Simulation summary

rock-salt ZrN (space group Fm-3m), -1.6% biaxial strain in the (111) plane by AM05 -> volume 11.6 Å³ per atom [lab value: unstrained ZrN (Fm-3m): volume 11.99 Å³/atom (diffraction)]
RhPt2Zn4 (space group I4/mmm) by OFR2 -> volume 15.1 Å³ per atom
Cr3Cu2 (space group I4/mmm), at 4 GPa by r²SCAN (remark: doubtful) -> volume 12.4 Å³ per atom
TiMo2TaSi4 (space group Pmm2), +1.5% uniaxial strain along [010] by HSE06 -> volume 14.8 Å³ per atom